First-principles data

Within PBE, La₇Pd₃ in P6₃mc is found to have a ρ_calc of 6.930 g cm⁻³, an avg. NN distance rNN of 2.995 Å, a lattice constant a of 10.40 Å, a lattice constant c of 6.603 Å and an average of the 6 shortest interatomic distances from the Pd site of 3.037 Å.

Within LDA, IrNiSi₂ in Pmn2₁ is found to have a density of states within about 0.2 eV of the Fermi energy of 0.165 states/eV per atom.

Within vdW-DF2, face-centered cubic Ru is found to have a density of states within about 0.2 eV of the Fermi energy of 1.300 states/eV per atom, a mean magnitude of the group velocity on the Fermi surface of 6.055 10⁵ m/s, a G_Hill of 145.6 GPa, a modulus of elasticity (Hill average) of 362.3 GPa, an elastic stiffness c11 of 366.2 GPa and an elastic stiffness c12 of 170.5 GPa. Experiment gives Ru (P63/mmc) a shear modulus of 172 GPa and a Young's modulus of 412 GPa (approximate).

Within PBE, InTe in Fm-3m (P = 4.5 GPa) is found to have a lattice constant a of 6.101 Å, a ρ_calc of 7.091 g cm⁻³, an avg. NN distance rNN of 3.050 Å, a shortest center-to-vertex distance in the Te coordination polyhedron of 3.050 Å, a longest Te bond length in the first coordination shell of 3.050 Å and a (V − V0)/V0 of -8.612 %. Experimentally, InTe (Fm-3m) at ambient pressure has a = 6.154 Å. Experimentally, InTe (tetragonal, I4/mcm) at ambient pressure has a density of 6.29 g/cm³.

cubic KMnF₃ (in the unit cell of RbMnF₃) was studied in PBEsol, where its largest single-site spin moment (m_max) equals 4.482 μ_B. Experimentally, unstrained KMnF3 (perovskite, Pm-3m) has an ordered moment of 5.1 μB (for Mn, neutron diffraction).

BaEuSi₄ in P-3m1 was studied in PBE, where its bulk modulus B0 equals 56 GPa.

marshite (CuI) (-1.5% biaxial strain parallel to (111)) was studied in PBE0, where its computed band gap equals 2.9 eV. As measured, unstrained CuI (F-43m) has a band gap of 3.1 eV (approximate value).

Within PBEsol, PbFCl-type NdOCl (uniaxial strain ε = +1.5% along [100]) is found to have a magnetic moment per atom of 1.0 μB/atom.